Simulation summary

| compound | symmetry | case | measured | method | remark | result |
|---|---|---|---|---|---|---|
| IrRuY | Imma | -3% biaxial strain in the (001) plane | - | DFT (r2SCAN) | - | unit-cell parameter a 5.006 Å; unit cell dimension b 5.241 Å; c-axis lattice parameter 7.955 Å; volumetric mass density 12.16 g/cm^3; average nearest-neighbor distance 2.705 Å; shortest Ir nearest-neighbour distance 2.620 Å |
| PbGeTe4 | I422 | +1% biaxial strain in the (001) plane | - | DFT (r2SCAN) | - | unit-cell parameter a 6.987 Å; c-axis lattice parameter 7.782 Å; volumetric mass density 6.907 g/cm^3; average nearest-neighbor distance 2.964 Å; shortest Te nearest-neighbour distance 2.784 Å; distance from tellurium to the furthest atom in its first coordination sphere 2.784 Å |
| AgAuSc | I4mm | - | - | DFT (r2SCAN) | - | unit-cell parameter a 3.540 Å; c-axis lattice parameter 8.803 Å; volumetric mass density 10.53 g/cm^3; average nearest-neighbor distance 2.870 Å |
| InSiTe3 | P-31m | +1.6% biaxial strain in the (0001) plane | - | HSE06+D3 | - | unit-cell parameter a 7.162 Å; c-axis lattice parameter 7.231 Å; volumetric mass density 5.435 g/cm^3; average nearest-neighbor distance 2.573 Å; shortest Te nearest-neighbour distance 2.514 Å; distance from tellurium to the furthest atom in its first coordination sphere 2.514 Å |
| Al2GaP3 | I-4m2 | +2% biaxial strain in the (001) plane | - | DFT (r2SCAN) | - | unit-cell parameter a 3.943 Å; c-axis lattice parameter 16.07 Å; volumetric mass density 2.879 g/cm^3; average nearest-neighbor distance 2.382 Å; shortest Ga nearest-neighbour distance 2.386 Å; distance from gallium to the furthest atom in its first coordination sphere 2.386 Å |
| SnRhZrLi | F-43m | - | - | hybrid DFT (HSE06) | - | unit-cell parameter a 6.414 Å; volumetric mass density 8.050 g/cm^3; average nearest-neighbor distance 2.777 Å; average distance from Li to its 8 nearest neighbors 2.777 Å |
| RhCa2 | I4/mmm | - | - | DFT (r2SCAN) | - | unit-cell parameter a 3.459 Å; c-axis lattice parameter 13.52 Å; volumetric mass density 3.758 g/cm^3; average nearest-neighbor distance 2.949 Å |
| Si4GeSn3 | Cm | -3% uniaxial strain along [100] | - | DFT (r2SCAN) | - | unit-cell parameter a 8.093 Å; unit cell dimension b 8.295 Å; c-axis lattice parameter 5.987 Å; volumetric mass density 4.471 g/cm^3; average nearest-neighbor distance 2.468 Å; shortest Sn nearest-neighbour distance 2.552 Å |
| AlBN2 | P-4m2 | at 7.5 GPa | - | DFT (r2SCAN) | - | unit-cell parameter a 2.772 Å; c-axis lattice parameter 8.140 Å; volumetric mass density 3.494 g/cm^3; average nearest-neighbor distance 1.698 Å; shortest Al nearest-neighbour distance 1.814 Å; distance from aluminum to the furthest atom in its first coordination sphere 1.822 Å |
| WC-type zirconium monotelluride | - | - | a = 3.76, c = 3.86 Å (powder) | DFT (r2SCAN) | - | unit-cell parameter a 3.806 Å; c-axis lattice parameter 3.869 Å; volumetric mass density 7.489 g/cm^3; average nearest-neighbor distance 2.927 Å; average distance from Te to its 6 nearest neighbors 2.927 Å |
| MoSTe | Cm | -1.5% uniaxial strain along [010] | - | r2SCAN+D3(BJ) | - | unit-cell parameter a 13.93 Å; unit cell dimension b 3.300 Å; c-axis lattice parameter 10.08 Å; volumetric mass density 6.487 g/cm^3; average nearest-neighbor distance 2.501 Å; shortest Mo nearest-neighbour distance 2.390 Å |
| ordered BeS0.5Se0.5 | P-4m2 | +0.8% uniaxial strain along [110] | - | DFT (r2SCAN) | - | unit-cell parameter a 3.561 Å; c-axis lattice parameter 5.007 Å; volumetric mass density 3.376 g/cm^3; average nearest-neighbor distance 2.158 Å; shortest Be nearest-neighbour distance 2.138 Å; distance from beryllium to the furthest atom in its first coordination sphere 2.216 Å |
| Ag2CaSiSTe3 | Cm | - | - | DFT (r2SCAN) | - | unit-cell parameter a 9.584 Å; unit cell dimension b 9.135 Å; c-axis lattice parameter 7.085 Å; volumetric mass density 4.927 g/cm^3; average nearest-neighbor distance 2.454 Å; lattice angle β of the conventional cell 130.6 degrees |
| ScSbSe | P4/nmm | +4.5% uniaxial strain along [001] | - | DFT (r2SCAN) | - | unit-cell parameter a 3.834 Å; c-axis lattice parameter 10.29 Å; volumetric mass density 5.394 g/cm^3; average nearest-neighbor distance 2.802 Å; shortest Sb nearest-neighbour distance 2.981 Å; distance from antimony to the furthest atom in its first coordination sphere 3.179 Å |
| LiF3 | R-3m | - | - | hybrid DFT (HSE06) | doubtful: two programs disagree under PBEsol | unit-cell parameter a 4.732 Å; average distance from the Li site to its 14 nearest neighbors 2.728 Å |
| Cu3SrO4 | Cmmm | - | - | DFT (r2SCAN) | - | unit-cell parameter a 5.468 Å; unit cell dimension b 10.92 Å; c-axis lattice parameter 3.558 Å; volumetric mass density 5.350 g/cm^3; average nearest-neighbor distance 2.013 Å; average distance from O to its 3 nearest neighbors 1.926 Å |